DFT results

NaAgZr2F11 (space group #2) by r2SCAN shifted to the HSE06 gap → refractive index extrapolated to infinite wavelength 1.52, high-frequency dielectric constant ε∞ 2.30, refractive index at 589 nm 1.54, long-wavelength refractive-index anisotropy 0.080, birefringence at 589 nm 0.098, Vd 28
CsRbAuI (space group R3m) by r2SCAN+rVV10 shifted to the HSE06 gap → refractive index extrapolated to infinite wavelength 1.91, high-frequency dielectric constant ε∞ 3.64, refractive index at 589 nm 2.01, long-wavelength refractive-index anisotropy 0.020, birefringence at 589 nm 0.015, Vd 11
TlCaLaCl6 (space group #163) by r2SCAN shifted to the HSE06 gap + spin-orbit coupling → refractive index extrapolated to infinite wavelength 1.72, high-frequency dielectric constant ε∞ 2.95, refractive index at 589 nm 1.75, long-wavelength refractive-index anisotropy 0.026, birefringence at 589 nm 0.027, Vd 36
Cu2ZnSnS4 (space group I-4) by r2SCAN shifted to the HSE06 gap → refractive index extrapolated to infinite wavelength 2.79, high-frequency dielectric constant ε∞ 7.78, refractive index at 589 nm 3.14, long-wavelength refractive-index anisotropy 0.026, birefringence at 589 nm 0.094, direct absorption onset at α = 1 μm⁻¹ 1.36 eV; vs measured: refractive index 2.812 (at 619.9 nm, 300 K, spectroscopic ellipsometry), electronic permittivity 7 (room-temperature ellipsometry)
Tl2AsHS4 (space group P1) by r2SCAN+rVV10 shifted to the HSE06 gap → refractive index extrapolated to infinite wavelength 2.58, high-frequency dielectric constant ε∞ 6.68, refractive index at 589 nm 2.82, long-wavelength refractive-index anisotropy 0.130, birefringence at 589 nm 0.196, direct absorption onset at α = 1 μm⁻¹ 2.87 eV
ErAgW2O8 (space group #12) by r2SCAN shifted to the HSE06 gap → refractive index extrapolated to infinite wavelength 2.15, high-frequency dielectric constant ε∞ 4.62, refractive index at 589 nm 2.21, long-wavelength refractive-index anisotropy 0.038, birefringence at 589 nm 0.046, Vd 29
FrK2At3 (space group P-3m1) by r2SCAN+rVV10 shifted to the HSE06 gap → refractive index extrapolated to infinite wavelength 1.82, high-frequency dielectric constant ε∞ 3.30, refractive index at 589 nm 1.87, long-wavelength refractive-index anisotropy 0.011, birefringence at 589 nm 0.014, Vd 20
C5H6OS2 (space group #14) by r2SCAN+rVV10 shifted to the HSE06 gap → refractive index extrapolated to infinite wavelength 1.85, high-frequency dielectric constant ε∞ 3.42, refractive index at 589 nm 1.90, long-wavelength refractive-index anisotropy 0.380, birefringence at 589 nm 0.425, Vd 24
MnCO3 (space group Pnma) by r2SCAN+U shifted to the HSE06 gap → refractive index extrapolated to infinite wavelength 1.74, high-frequency dielectric constant ε∞ 3.02, refractive index at 589 nm 1.76, long-wavelength refractive-index anisotropy 0.144, birefringence at 589 nm 0.154, Vd 46; vs measured: MnCO3 (calcite type, R-3c): refractive index 1.738 (geometric mean of ordinary (twice) and extraordinary indices); MnCO3 (rhodochrosite, R-3c): size of the birefringence 0.22 (at 589 nm)
MnPdBr6 (space group C2/m) by r2SCAN+U+rVV10 shifted to the HSE06 gap → refractive index extrapolated to infinite wavelength 3.03, high-frequency dielectric constant ε∞ 9.17, refractive index at 589 nm 3.34, long-wavelength refractive-index anisotropy 0.708, birefringence at 589 nm 1.035, direct absorption onset at α = 1 μm⁻¹ 1.18 eV
GdBi3V4O16 (space group #21) by r2SCAN shifted to the HSE06 gap → refractive index extrapolated to infinite wavelength 2.23, high-frequency dielectric constant ε∞ 4.97, refractive index at 589 nm 2.32, long-wavelength refractive-index anisotropy 0.222, birefringence at 589 nm 0.256, Vd 19
Sr2AmO4 (space group #55) by r2SCAN shifted to the HSE06 gap → refractive index extrapolated to infinite wavelength 1.94, high-frequency dielectric constant ε∞ 3.77, refractive index at 589 nm 1.98, long-wavelength refractive-index anisotropy 0.055, birefringence at 589 nm 0.062, Vd 30